DFT results

| crystal | space group | system | functional | remark | top zone-centre optical mode [cm⁻¹] | measured |
|---|---|---|---|---|---|---|
| Hf3Mn2In | Cmmm | on the lattice of Hf3Ti2In | hybrid DFT (HSE06) | without LO-TO splitting | 165 | - |
| La2B3C | Imm2 | - | hybrid DFT (HSE06) | without LO-TO splitting | 756 | - |
| SnHg<sub>2</sub>ZnS<sub>4</sub> | I-42m, #121 | - | hybrid DFT (HSE06) | without LO-TO splitting | 294 | - |
| Na<sub>2</sub>AcYS<sub>4</sub> | P2/m, #10 | - | DFT (r2SCAN) | without LO-TO splitting | 275 | - |
| Na<sub>2</sub>PdC<sub>2</sub> | P-3m1, #164 | - | DFT (PBEsol) | without LO-TO splitting | 1845 | highest zone-centre phonon = 1862 cm⁻¹ (powder, Raman) |
| Y<sub>2</sub>Ga<sub>2</sub>AlN<sub>5</sub> | R-3m, #166 | using the Y<sub>2</sub>Sc<sub>2</sub>AlN<sub>5</sub> cell parameters | DFT (PBEsol) | without LO-TO splitting | 614 | - |
| Zr5TaSi4 | P4/m | - | PET-OMAD-S (machine-learned potential) | without LO-TO splitting | 403 | - |
| TaRuP | F-43m, #216 | - | DFT (PBEsol) | without LO-TO splitting | 289 | - |
| Ca<sub>2</sub>ZrMnO<sub>6</sub> | Fm-3m, #225 | using the Sr<sub>2</sub>ZrMnO<sub>6</sub> cell parameters | DFT (r2SCAN) | without LO-TO splitting | 835 | - |
| CdSrICl3 | R3m | - | PET-OMat-S (machine-learned potential) | doubtful: it relaxed to a cell whose proportions differ from the given one's by over 8%; without LO-TO splitting | 214 | - |
| SnCd<sub>2</sub>Zn<sub>3</sub>Te<sub>6</sub> | P3m1, #156 | - | PET-OMat-S (machine-learned potential) | without LO-TO splitting | 170 | - |
| BaAl<sub>2</sub>O<sub>4</sub> | P6<sub>3</sub>22, #182 | +0.75% [1-100] uniaxial strain | rigid-ion Morse (force field) | without LO-TO splitting | 909 | - |
| LiAgSe | Cmme, #67 | - | MACE-MPA-0 (machine-learned potential) | without LO-TO splitting | 335 | - |
| VS<sub>2</sub>IBr | P-1, #2 | using the NbS<sub>2</sub>IBr cell parameters | rVV10 | without LO-TO splitting | 562 | - |
| cubic Ca2Sn | Fm-3m | - | DFT (PBEsol) | without LO-TO splitting | 174 | - |
| graphite (C) | P6<sub>3</sub>/mmc, #194 | +1.2% shear deformation between [11-20] and [0001] | GFN1-xTB (tight binding) | doubtful: the differences between the cells may be largely numerical noise or rounding; without LO-TO splitting | 1511 | unstrained C (graphite, P63/mmc): highest zone-centre phonon = 1588 cm⁻¹ (E2u intralayer mode, IR active, infrared reflectance) |
| ordered Sn<sub>0.375</sub>Si<sub>0.125</sub>Ge<sub>0.5</sub> | Amm2, #38 | +1% isotropic strain within the (100) plane | DFT (PBEsol) | without LO-TO splitting | 329 | - |
| BaIrF<sub>6</sub> | R-3m, #166 | - | DFT (PBEsol) | without LO-TO splitting | 612 | - |
| Hg<sub>4</sub>SeSPo<sub>2</sub> | I-4, #82 | - | PET-MAD-S 1.6+D3(BJ) (machine-learned potential) | without LO-TO splitting | 224 | - |
| CrMn<sub>2</sub>Ni | P4/mmm, #123 | - | optPBE-vdW | doubtful; without LO-TO splitting | 277 | - |
| ordered Cd<sub>0.25</sub>Zn<sub>0.75</sub>O | R3m, #160 | -0.8% isotropic strain within the (11-20) plane | hybrid DFT (HSE06) | without LO-TO splitting | 597 | - |
| ordered CdS<sub>0.4</sub>Se<sub>0.6</sub> | R3m, #160 | +0.5% isotropic strain within the (0001) plane | PET-OMat-S (machine-learned potential) | without LO-TO splitting | 271 | - |
| LaAl<sub>2</sub>SiSn | P3m1, #156 | - | hybrid DFT (HSE06) | without LO-TO splitting | 355 | - |
| HgCl<sub>2</sub> | P3m1, #156 | - | DFT (LDA) | without LO-TO splitting | 223 | - |
| ordered Ga<sub>0.5</sub>In<sub>0.5</sub>As | R-3m, #166 | - | DFT (r2SCAN) | without LO-TO splitting | 157 | - |
| BePbSb2 | I-42d | - | DFT (PBEsol) | without LO-TO splitting | 487 | - |
| CaAl<sub>2</sub>Se<sub>4</sub> | I-4, #82 | - | SOGGA | doubtful: it relaxed to a cell whose proportions differ from the given one's by over 8%; without LO-TO splitting | 385 | - |
| In<sub>3</sub>AlSb<sub>2</sub>As<sub>2</sub> | R3m, #160 | -2.4% isotropic strain within the (0001) plane | DFT (PBEsol) | without LO-TO splitting | 340 | - |
| CaPdZnGe | R3m | - | PET-MAD-S 1.6 (machine-learned potential) | without LO-TO splitting | 228 | - |
| RuAl5 | P4/mmm | - | MACE-MPA-0 (machine-learned potential) | without LO-TO splitting | 316 | - |
| MoSe3 | Pnma | - | rVV10 | without LO-TO splitting | 348 | - |
| CdHg<sub>2</sub>ZnS<sub>4</sub> | Cm, #8 | -0.5% [100] uniaxial strain | PET-OMat-S (machine-learned potential) | without LO-TO splitting | 295 | - |